Simulation summary

| compound | space group | case | measured | method | result |
|---|---|---|---|---|---|
| scheelite-type NaO4I | - | under biaxial strain of -0.5% in the (001) plane | - | r²SCAN | theoretical minimum vertical band gap 2.495 eV |
| tetragonal Ag3CuAl4Te8 | P-4 | - | - | PBEsol | theoretical minimum vertical band gap 1.067 eV |
| tetragonal CuGaSnSe4 | I-4 | - | - | evGW0@PBEsol | theoretical minimum vertical band gap 1.398 eV |
| PbS | Amm2 | +1.5% biaxial strain in the (001) plane, other dimensions held | unstrained PbS (rocksalt, Fm-3m): smallest direct gap 0.41 eV (300 K) | LDA | theoretical minimum vertical band gap 0.746 eV |
| 2H-BaNiO3 | - | under biaxial strain of -1% in the (0001) plane | - | HSE06 | theoretical minimum vertical band gap 3.278 eV; strain-induced change in total energy 2.129 meV atom⁻¹; ⟨σ∥⟩ (tension positive) -2.354 GPa |
| tetragonal K2SnCl4I2 | I4/mmm | - | - | evGW0@r2SCAN | theoretical minimum vertical band gap 4.027 eV; median photon energy of the optical transitions 10.69 eV |
| trigonal ordered Ti0.8Zr0.2S2 | P-3m1 | - | - | HSE06+D3(BJ) | theoretical minimum vertical band gap 1.210 eV |
| rosiaite (PbSb2O6) | - | pressurized to 5 GPa | - | BLYP | theoretical minimum vertical band gap 2.481 eV |
| trigonal HfO2 | P3_121 | - | HfO2 (monoclinic, P21/c): smallest direct gap 5.61 eV (powder, 300 K, diffuse reflectance) | PBEsol | theoretical minimum vertical band gap 4.662 eV |
| trigonal ordered W0.5Mo0.5Se0.25Te1.75 | P3m1 | -1% strain applied along the [1-100] axis | - | GLLB-SC | theoretical minimum vertical band gap 0.723 eV |
| orthorhombic C2N2S2Se | Pnma | pressurized to 0.5 GPa | - | DD-RSH-CAM | theoretical minimum vertical band gap 4.538 eV |
| hexagonal CrP2 | P-6m2 | - | - | HSE06 | theoretical minimum vertical band gap 0.550 eV; orientationally averaged effective hole mass (harmonic average) 0.467 m_e |